DFT results

| Formula | Space group | Case | Functional | Remark | Result | measured |
|---|---|---|---|---|---|---|
| HgIn₄P₄Se | R3m | fixed HgIn₄P₄S cell | TPSS | - | m_e* 0.05 mₑ | - |
| Nb₄Al | Fmmm | - | vdW-DF2 | doubtful: it includes the strain energy of another functional's geometry | heat of formation -0.07 eV per atom | - |
| LaAuZn₂Si | Imm2 | - | r2SCAN | - | volume 19.4 Å³ per atom | - |
| Ta₇VAu₄ | I4mm | - | PBEsol | - | density of states within about 0.4 eV of the Fermi energy 0.731 states/eV per atom | - |
| ZrIr2Au | P4/mmm | - | r2SCAN | doubtful | single-crystal elastic constant C33 368.8 GPa; VRH Poisson's ratio 0.294; longitudinal sound velocity v_l (polycrystalline) 4.844 km/s | - |
| Pb₂GeS₃ | Amm2 | - | PBEsol | - | m_e* 0.20 mₑ | - |
| V₂IrNi₂Si₄ | P3m1 | uniaxial strain ∥ [0001]: -2% | PBEsol | - | net spin moment 0.17 Bohr magnetons per atom | - |
| Hf₂ZrVO₈ | Pmm2 | - | PBEsol | - | volume 19.3 Å³ per atom | - |
| Pb₃GeSe₄ | R3̄m | - | GFN1-xTB (tight binding) | - | isotropic shear modulus μ (Hill approximation) 44.93 GPa; E_VRH 116.8 GPa; single-crystal elastic constant C11 159.5 GPa; single-crystal elastic constant C12 49.34 GPa; single-crystal elastic constant C13 85.66 GPa; single-crystal elastic constant C33 113.5 GPa | - |
| Mg4Zn2STe5 | P3m1 | - | TM | doubtful: it includes the strain energy of another functional's geometry | heat of formation -0.65 eV per atom | - |
| Co₃NP | Cmcm | - | PBEsol | - | lowest zone-center optical phonon frequency (negative if imaginary) 136.9 cm⁻¹ | - |
| MnFeCo2Ni4 | Pmm2 | -4.5% biaxial strain in the (001) plane, other dimensions held | PBEsol | - | net spin moment 1.19 Bohr magnetons per atom | - |
| Hg₆TeS₃Se₂ | - | isolated sheet, under an in-plane biaxial strain of +0.8% | HSE06@PBE | doubtful | E_vac − E_CBM 4.73 eV | - |
| Cu₆Si₂O₇ | C2/m | - | PBEsol | - | heat of formation -1.20 eV per atom | - |
| CoPd₃Sn₄ | P3̄m1 | fixed CoCu₃Sn₄ cell | BLYP | - | calculated band gap 0.00 eV | - |
| In₂AsP | P1 | - | PBEsol | - | volume 26.8 Å³ per atom | - |
| SnTeS4 | P-1 | +0.5% biaxial strain in the (100) plane | r2SCAN+D3(BJ) | - | volume 24.1 Å³ per atom | - |
| Mg₂In₃ | R3̄m | -4.5% biaxial strain parallel to (112̄0) | PBEsol | - | density of states within about 0.2 eV of the Fermi energy 0.355 states/eV per atom; strain energy per atom 22.26 meV atom⁻¹; mean in-plane normal stress in the tension-positive convention -3.231 GPa | - |
| Sc3BiO7 | Cmcm | - | HSE06 | - | calculated direct gap E_g,dir 3.167 eV | - |
| Cu5In2 | Cccm | - | r2SCAN | - | crystal density 8.964 g/cc; average distance from each atom to its closest neighbor 2.542 Å; length of lattice vector a 6.503 Å; unit-cell parameter b 11.38 Å; length of lattice vector c 5.481 Å; Cu-site bond distance averaged over the first neighbor shell 2.658 Å | - |
| CoPt₄Ni₈ | C2/m | - | optPBE-vdW | - | density of states within about 0.4 eV of the Fermi energy 1.435 states/eV per atom; spin polarisation of the electronic states near the Fermi level -47.73 %; highest spin magnetic moment among all atomic sites 1.763 μ_B | - |
| HfAl2F8 | C2/m | -2% biaxial strain in the (010) plane | PBEsol | - | hole effective mass m_h* harmonically averaged over directions 1.924 mₑ; strain energy per atom 7.101 meV atom⁻¹; mean in-plane normal stress in the tension-positive convention -3.812 GPa | - |
| Ir | - | -3% biaxial strain parallel to (110) | rMS-RPBEl | - | density of states within about 0.2 eV of the Fermi energy 0.829 states/eV per atom; mean Fermi velocity ⟨v_F⟩ 8.361 10⁵ m/s; strain energy per atom 72.83 meV atom⁻¹; mean in-plane normal stress in the tension-positive convention -29.02 GPa | - |
| HfS2Br2 | C2/m | - | PET-OMAD-S+D3(BJ) (machine-learned potential) | - | lowest zone-center optical phonon frequency (negative if imaginary) 65.12 cm⁻¹ | - |
| MgMnRu₄Ga₂ | P4/mmm | P4/mmm site ordering, fraction of unlike pairs = 33% | OFR2 | - | density of states within about 0.4 eV of the Fermi energy 0.838 states/eV per atom; spin polarisation of the electronic states near the Fermi level 13.31 %; highest spin magnetic moment among all atomic sites 2.667 μ_B | - |
| SiO₂ | I4₁/amd | - | BKS (force field) | - | volume 20.5 Å³ per atom | SiO2 (P3221): volume 12.54 Å³/atom (diffraction) |
| Hf₂GeSiO₈ | I4̄ | - | PBEsol | - | heat of formation -3.00 eV per atom | - |
| KCdCl2Br | P4/mmm | - | HSE06 | - | single-crystal elastic constant C33 52.19 GPa; single-crystal elastic constant C44 9.40 GPa; VRH Poisson's ratio 0.317; longitudinal sound velocity v_l (polycrystalline) 3.803 km/s; polycrystalline transverse sound velocity 1.968 km/s; elastic Debye temperature θ_D 210.9 K | - |
| Pu₃Al | P4mm | +3.6% biaxial strain parallel to (001) | HSE06 | - | calculated band gap 0.00 eV | - |
| ScRuZn₅ | P4/mmm | -1.2% biaxial strain parallel to (001) | MS-PBEl | doubtful: the differences between the cells may be largely numerical noise or rounding | strain energy per atom 0.467 meV atom⁻¹; mean in-plane normal stress in the tension-positive convention -1.426 GPa | - |
| Ag₄SiCSe₆ | Pm | - | HSE06 | - | calculated direct gap E_g,dir 0.802 eV | - |
| Sr₂CuN₂O₈ | C2/m | - | HSE06 | doubtful: two programs disagree under PBEsol | calculated band gap 3.21 eV | - |